According to GFN1-xTB (tight binding), 3C-SiC in F-43m (+1% biaxial strain in the (110) plane) (remark: doubtful) has a mean electron mass of 0.43 electron masses. As measured, unstrained SiC (3C, F-43m) has an electron mass of 0.32 m_e (conductivity). At the BLYP level, NaSbF6 in Fm-3m shows a mean electron mass of 0.85 electron masses. At the DFT-PBEsol level, NaTaN2 in R-3m shows a mean electron mass of 0.59 electron masses. According to DFT-PBE, ZnSiN2 in R3m has a mean electron mass of 0.23 electron masses. At the DFT (LDA) level, B2SbP in P-4m2 shows a mean electron mass of 0.31 electron masses. According to AM05, antifluorite Li2Se in Fm-3m has a mean electron mass of 0.38 electron masses. According to GLLB-SC, zinc-blende GaAs has a mean electron mass of 0.04 electron masses. In the lab, GaAs (F-43m) shows an electron mass of 0.067 m_e (zinc blende, literature value). At the DFT-PBE level, ScInN2 in P3m1 shows a mean electron mass of 0.21 electron masses.